[DFT (LDA)] Zr3Ti3Hg2 (R32), -1% biaxial strain in the (10-10) plane: lattice constant c = 9.085 Å, density = 9.303 g/cm³, mean distance to the nearest neighbour = 2.695 Å, shortest distance from Zr to its first shell of neighbours = 2.626 Å, longest distance from Zr to its first shell of neighbours = 3.303 Å, strain normal to the (10-10) plane = 0.876 %
[DFT-PBEsol] CoCdB2 (Amm2), at 2.5 GPa: longest distance from Cd to its first shell of neighbours = 2.968 Å, change in volume = -1.763 %
[SevenNet-0 (machine-learned potential)] Hf2GeSiO8 (C2/m, monoclinic): bulk modulus = 227 GPa
[DFT-r2SCAN] PdFe (Pm-3m), on the lattice of CoFe: magnetic moment = 1.70 μB per atom; vs measured: unstrained Fe0.5Pd0.5 (alloy, Fm-3m): saturation moment per atom = 1.604 μB
[DFT-r2SCAN] Mg3FeNi8O16 (R3m, rhombohedral): largest spin moment on one atom = 3.970 μB
[DFT-PBE] In2SeS, sheet: lowest optical phonon at the zone centre (negative if imaginary) = 39.50 cm⁻¹
[EAM (force field)] Fe3CoPtNi (P3m1, trigonal), (0001) biaxial strain, ε = -2.25%: volume = 11.2 Å³ per atom
[GFN1-xTB (tight binding)] TiO2 (P3221) (remark: without LO-TO splitting): highest zone-center phonon = 840 cm⁻¹; vs measured: TiO2 (rutile, P42/mnm): highest zone-centre phonon = 826 cm⁻¹ (Raman-active B2g mode)
[rev-vdW-DF2] AlB2Sb3 (Amm2, orthorhombic): computed band gap = 0.32 eV
[DFT-r2SCAN] Rh2O3(II)-type alumina: electron effective mass = 0.38 electron masses
[PW91] Mn2PCl (P3m1, trigonal), antiferromagnetic order between adjacent (0001) planes: magnetic moment = 0.49 μB per atom
[DFT (LDA)] MnNiP2S6 (C2, monoclinic) (remark: doubtful: it includes the strain energy of another functional's geometry): formation energy = -0.35 eV per atom
[DFT-PBEsol] TaSi5Ge6 (P-4m2, tetragonal), pressurized to 2 GPa: volume = 21.3 Å³ per atom
[SevenNet-l3i5 (machine-learned potential)] zinc blende indium phosphide: shear modulus (Hill average) = 37.64 GPa, Young's modulus (Hill average) = 94.54 GPa, energy relative to the R-3m structure = -110.1 meV/atom; vs measured: shear modulus = 34 GPa, Young's modulus = 93.8 GPa (zincblende, isotropic polycrystal average)
[AM05] TiMoN2 (P63/mmc, hexagonal): density of states within about 0.2 eV of the Fermi level = 0.578 states/eV per atom
[DFT-PBEsol] Ge3Si3C (Cm, monoclinic), under uniaxial strain of +2% in the [001] direction: volume = 18.2 Å³ per atom